Simulation summary

- MoNb2In3S6 (P-62m, #189): rev-vdW-DF2 calculated bandgap energy 0.00 eV
- SrCuSb (P63/mmc): r2SCAN calculated bandgap energy 0.07 eV
- rock-salt ScBi (Fm-3m): r²SCAN+rVV10 calculated bandgap energy 0.00 eV
- TeSe2 (C2, #5): HSE06 calculated bandgap energy 1.47 eV
- Pd(NH2)2 (Immm): HSE06 calculated bandgap energy 4.18 eV
- AlAgO2 (I-42d, #122): r2SCAN calculated bandgap energy 1.17 eV [measured: AlAgO2 (β, cristobalite type): band gap 2.83 eV]
- Tl5Se2I (I4/mcm, #140), start: r²SCAN: GW (G0W0@r²SCAN) calculated bandgap energy 1.29 eV
- AlRe2 (I4/mmm, #139): r2SCAN calculated bandgap energy 0.00 eV
- NbTaRb2N4 (I-4, #82): HSE06 calculated bandgap energy 3.18 eV
- In4Te4SeS (P3m1, #156): HSE06 calculated bandgap energy 1.30 eV
- SnLi2TeO6 (R3, #146): HSE06 calculated bandgap energy 3.83 eV [measured: SnLi2TeO6 (Pnn2): band gap 4.0 eV]
- MgGeSiO5 (C2/c, #15): HSE06 calculated bandgap energy 5.65 eV
- ZnK4P2 (R-3m, #166): HSE06 calculated bandgap energy 1.63 eV
- NbCs3S4 (I-43m, #217): HSE06 calculated bandgap energy 3.38 eV
- AuRbTe (P63/mmc, #194): HSE06 calculated bandgap energy 0.00 eV
- BiPoI (P-3m1, #164): HSE06 calculated bandgap energy 1.00 eV